{"compound": "MnP-type WP", "space_group": "Pnma, orthorhombic", "method": "r²SCAN+rVV10", "remark": "doubtful: it includes the strain energy of another functional's geometry", "formation energy [eV per atom]": -0.40}
{"compound": "WZrSe4", "system": "atomically thin sheet", "method": "PBE", "density of states within about 0.4 eV of the Fermi level [states/eV per atom]": 0.528}
{"compound": "Ni20B6Sn3", "space_group": "Fm-3m, cubic", "system": "neutral Va_Ni center (14-fold site), pure-element reservoirs, 29-atom supercell", "method": "LDA", "remark": "doubtful: it includes the strain energy of another functional's geometry", "formation energy [eV]": 1.35}
{"compound": "ordered Sn0.2Ge0.4Si0.4", "space_group": "Cm, monoclinic", "system": "neutral Va_Si center (next to 3 Ge and 1 Si), pure-element reservoirs, 30-atom supercell", "method": "r2SCAN", "remark": "doubtful: it includes the strain energy of another functional's geometry", "formation energy [eV]": 2.32}
{"compound": "Cd5SSe4", "space_group": "R3m", "method": "PBE", "calculated widest gap near the Fermi level [eV]": 0.516, "calculated gap between filled and empty levels [eV]": 0.516}
{"compound": "alpha-Fe", "method": "WC", "volume [Å³ per atom]": 10.9, "experimental value": "volume 11.64 Å³/atom (10 K, diffraction)"}
{"compound": "GeSb2Te4", "system": "atomically thin sheet", "method": "PBEsol", "remark": "doubtful", "ionization potential [eV]": 5.18}
{"compound": "alpha-cristobalite SiO2", "space_group": "P41212, tetragonal", "system": "Ge_Si center, sublattice concentration 1/8", "method": "PBEsol", "remark": "doubtful", "mean distance from the doped site to its 4 nearest neighbours [Å]": 1.755, "change in volume per atom [%]": -0.345}